First-principles data

Within r²SCAN, ordered Sn0.25Si0.25Ge0.5O2 in No. 15 is found to have an average volume per atom of 9.6 Å³/atom.

Within MACE-MPA-0 (machine-learned potential), Hg2SeTe in P2 is found to have an average volume per atom of 32.0 Å³/atom.

K2NiO2 in No. 139 (-1.2% biaxial strain in the (001) plane) was studied in PW91, where its average volume per atom equals 19.8 Å³/atom. Experiment gives unstrained K2NiO2 (I4/mmm) a volume of 20.06 Å³/atom (diffraction).

Within CHGNet 0.3.0 (machine-learned potential), PtCoOSe in R3m (+1.5% uniaxial strain along [11-20]) is found to have an average volume per atom of 14.8 Å³/atom.

ordered Sn0.5Ge0.5 in No. 53 (+0.5% biaxial strain in the (001) plane) was studied in WC, where its average volume per atom equals 29.3 Å³/atom.

Within r²SCAN, MgZn4O5 in Imm2 (-1.2% uniaxial strain along [010]) is found to have an average volume per atom of 11.8 Å³/atom.

AgLiTa2O6 in No. 65 was studied in GGA-PBE, where its average volume per atom equals 12.1 Å³/atom.

ordered Rb0.5Li0.5TaO3 in No. 160 was studied in GGA-PBEsol, where its average volume per atom equals 12.8 Å³/atom.

In2GaAs3 in No. 156 was studied in PET-OMat-S (machine-learned potential), where its average volume per atom equals 27.7 Å³/atom.

ZnAl2P2I2 in No. 42 (C2 order with 100% unlike pairs) was studied in PET-MAD-S 1.6 (machine-learned potential), where its average volume per atom equals 28.2 Å³/atom.

Within LDA, dyscrasite (Ag3Sb) in No. 25 (+0.8% uniaxial strain along [100]) is found to have an average volume per atom of 18.3 Å³/atom. In experiments on unstrained Ag3Sb (Pmm2), the volume is 18.69 Å³/atom (diffraction).

Within GGA-PBEsol, TaCoAl10 in No. 148 is found to have an average volume per atom of 15.2 Å³/atom.

BeSnCTe in I212121 (at 3 GPa) was studied in MACE-MPA-0 (machine-learned potential), where its average volume per atom equals 18.4 Å³/atom.

Within GGA-PBEsol, Nb3ZrO8 in I-42m (+1.5% biaxial strain in the (110) plane) (remark: doubtful: the cells may differ in a second way, such as a distortion that only some of them made, so their differences needn't come from the stated change) is found to have an average volume per atom of 10.6 Å³/atom.

YIn2Al2N5 in No. 8 (+2% uniaxial strain along [010]) was studied in GGA-PBE, where its average volume per atom equals 14.1 Å³/atom.

Within GGA-PBEsol, VZn3 in Pm-3m is found to have an average volume per atom of 13.2 Å³/atom. Experiment gives VZn3 (Pm-3m) a volume of 14.24 Å³/atom (diffraction).

Within GGA-PBE, InN in P-6m2 is found to have an average volume per atom of 13.6 Å³/atom. In the lab, InN (P63mc) shows a volume of 15.39 Å³/atom (diffraction).

NaMgBO3 in No. 15 was studied in LDA, where its average volume per atom equals 9.6 Å³/atom. Experiment gives NaMgBO3 (C2/c) a volume of 10.02 Å³/atom (295 K, diffraction).

Within GGA-PBEsol, pyrargyrite Ag3SbS3 is found to have an average volume per atom of 21.3 Å³/atom. In experiments on Ag3SbS3 (R3c), the volume is 21.91 Å³/atom (diffraction).

SrMg2N2 in P-3m1 was studied in MACE-MPA-0+D3(BJ) (machine-learned potential), where its average volume per atom equals 14.2 Å³/atom.

Within LDA, BeAl in No. 221 is found to have an average volume per atom of 11.9 Å³/atom.

Within rigid-ion Morse (force field), CaSrSn2O6 in P4/mmm is found to have an average volume per atom of 13.2 Å³/atom.

CuInS2 in No. 156 was studied in GGA-PBE, where its average volume per atom equals 22.0 Å³/atom. Experimentally, CuInS2 (I-42d) has a volume of 21.22 Å³/atom (diffraction).

Within MACE-MPA-0 (machine-learned potential), TiWCo4 in No. 216 (-3% uniaxial strain along [110]) is found to have an average volume per atom of 12.1 Å³/atom.

Within MACE-MPA-0 (machine-learned potential), RuNi in No. 123 is found to have an average volume per atom of 12.5 Å³/atom.

Within GGA-PBEsol, beta-LiAg in No. 221 is found to have an average volume per atom of 15.0 Å³/atom. Measurements on LiAg (Pm-3m) find a volume of 15.90 Å³/atom (diffraction).

InBP2 in P3m1 was studied in PET-OMat-S (machine-learned potential), where its average volume per atom equals 18.1 Å³/atom.

Within GGA-PBE, Sr2TaSnO6 in No. 12 is found to have an average volume per atom of 14.4 Å³/atom.

CuBiO2 in No. 99 was studied in PBE+D3(BJ), where its average volume per atom equals 14.1 Å³/atom.

ordered In0.75Ga0.25Se in No. 6 (-2.4% uniaxial strain along [100]) was studied in PBE+D3(BJ), where its average volume per atom equals 27.8 Å³/atom.

Within PET-OMAD-S (machine-learned potential), ordered SnS0.5Se0.5 in No. 166 (-1% biaxial strain in the (10-10) plane) is found to have an average volume per atom of 24.7 Å³/atom.

La2NiAlO6 in No. 123 was studied in MACE-MPA-0 (machine-learned potential), where its average volume per atom equals 11.4 Å³/atom.